{"compound": "CaAl2S4", "space_group": "R-3m", "method": "MACE-MPA-0+D3(BJ) (machine-learned potential)", "cell volume per atom [Å³ per atom]": 21.9}
{"compound": "Ti3Te2", "space_group": "I4/mmm", "system": "using the Hf3Te2 cell parameters", "method": "r2SCAN+rVV10", "near-Fermi-level density of states (DOS, window half-width ≈ 0.2 eV) [states/eV per atom]": 0.894}
{"compound": "BeMg3Se4", "space_group": "I-42m", "method": "evGW0@r2SCAN", "computed band gap Eg [eV]": 4.60}
{"compound": "ordered Ge0.875Si0.125", "space_group": "Cm", "system": "shear strain of +6.75% between the [100] and [010] directions", "method": "DFT (LDA)", "computed band gap Eg [eV]": 0.00}
{"compound": "Sc2InAl2N5", "space_group": "R-3m", "system": "-3.6% biaxial strain parallel to (0001), zero out-of-plane strain", "method": "DFT-HSE06", "computed direct band gap [eV]": 2.607}
{"compound": "CaAl4", "space_group": "I4/mmm", "method": "DFT-HSE06", "cell volume per atom [Å³ per atom]": 21.1}
{"compound": "BaNiZn", "space_group": "P63/mmc", "method": "DFT-HSE06", "computed band gap Eg [eV]": 0.00}
{"compound": "AuZn3", "space_group": "Pm-3m", "method": "HISS", "computed band gap Eg [eV]": 0.00, "lab value": "AuZn3 (primitive cubic, Pm-3n): band gap 0 eV (a metal, no gap)"}
{"compound": "rutile RuO2", "system": "+2% isotropic strain within the (110) plane", "method": "r2SCAN+SOC", "cell volume per atom [Å³ per atom]": 10.7, "lab value": "unstrained RuO2 (P42/mnm): volume 10.45 Å³/atom (diffraction)"}
{"compound": "Zn3Ag", "space_group": "P-6m2", "system": "using the Au3Ag cell parameters", "method": "DFT-HSE06", "remark": "doubtful", "near-Fermi-level density of states (DOS, window half-width ≈ 0.2 eV) [states/eV per atom]": 0.269, "average band velocity magnitude at EF [10⁵ m/s]": 10.05}
{"compound": "TiNbZr4Zn6", "space_group": "I4/mmm", "method": "DFT-r2SCAN", "formation enthalpy [eV per atom]": -0.23}
{"compound": "CsInS2", "space_group": "I-4m2", "method": "DD-r2SCANH", "computed band gap Eg [eV]": 3.45}
{"compound": "ordered Mg0.2Zn0.8O", "space_group": "I4/mmm", "method": "revTPSS", "computed band gap Eg [eV]": 1.22, "lab value": "Mg0.2Zn0.8O (wurtzite, P63mc): band gap 3.58 eV (film, 300 K, UV-Vis transmittance and reflectance)"}
{"compound": "CsIn2NbTe4", "space_group": "I-42m", "method": "DFT-r2SCAN", "conduction-band effective mass [m_e]": 0.85}
{"compound": "MgZrCu", "space_group": "P4/nmm", "method": "DFT (LDA)", "formation enthalpy [eV per atom]": -0.10}
{"compound": "Heusler Co2MnGa", "space_group": "Fm-3m", "method": "r2SCAN+rVV10", "near-Fermi-level density of states (DOS, window half-width ≈ 0.2 eV) [states/eV per atom]": 0.659, "average band velocity magnitude at EF [10⁵ m/s]": 2.321, "degree of spin polarisation around EF [%]": 19.30, "maximum local spin moment [Bohr magnetons]": 3.002, "lab value": "ordered moment 3 μB (L21, for Mn)"}